With LDA, we obtain for rhombohedral CrSiTe₃ in R-3, no. 148 a largest spin moment on one atom of 2.880 μB. Experiment gives it an ordered moment of 2.8 μB (rhombohedral van der Waals layered, single crystal, for Cr, 2 K, isothermal magnetization).
Calculations on the (1 1 0) surface plane of tetragonal Fe₂NiRu in P4/mmm, no. 123 (4.2-Å-thick slab) with GGA-PBE yield a net magnetic moment of 1.54 μB per atom.
With GGA-PBEsol, we obtain for the (11-20) surface of In2PAs in R3m (10.6 Å film) an ionization potential of 5.02 eV.
With PET-OMAD-S (machine-learned potential), we obtain for the (10-10) surface plane of NiAs-type STi (8.5-Å-thick slab) a surface energy of 1.08 J/m².
Calculations on HfTaC2 in P4/mmm with GGA-PBEsol yield a density of states within about 0.4 eV of the Fermi level of 0.239 states/eV per atom.
Calculations on the (11-20) surface plane of theta-NTa (8.8-Å-thick slab) with revPBE yield a work function of 4.33 eV. Experiment gives NTa (phase not stated) a work function of 4.3 eV (film, approximate, gate metal).
Calculations on a neutral Si vacancy (next to 4 Si, 6 Ti and 2 V) in Ti5V3Si8 in Cmmm (32-atom cell) with LDA yield a density of states within about 0.4 eV of the Fermi level of 0.771 states/eV per atom.
Calculations on a neutral Zn-on-Cd antisite in MgCdZn2O4 in P3m1 (32-atom cell, from the pure elements) with LDA yield a formation energy of -1.21 eV.
Calculations on the (100) surface of PdSeS in P212121 (8.4 Å film) with HSE (remark: doubtful: the step to a band edge, which was taken from another method's bands, may not hold here) yield an ionization potential of 5.42 eV.
Calculations on the (110) surface of SnP in I4mm (13.5 Å film) with GGA-PBEsol yield a mean distance to the nearest neighbour of 2.620 Å, a distance between the film's outermost nuclei of 10.87 Å and a shortest distance between two atoms of 2.608 Å.
With GGA-PBEsol, we obtain for a tungsten substitutional on zirconium (site 3 of 3) in monoclinic Al₂C₃Zr₅ in C2/m, no. 12 (sublattice concentration 1/15) a substitution energy of 0.88 eV.
Calculations on cubic IrPt₃ in Pm-3m, no. 221 with GGA-PBE yield a density of states within about 0.4 eV of the Fermi level of 1.483 states/eV per atom, a Drude plasma energy (mean over directions) of 7.861 eV, a resistivity times mean free path, ρλ (mean over directions) of 4.242 10⁻¹⁶ Ω m² and an energy of mixing from Pt and Ir in the Fm-3m structure of 78.67 meV/atom.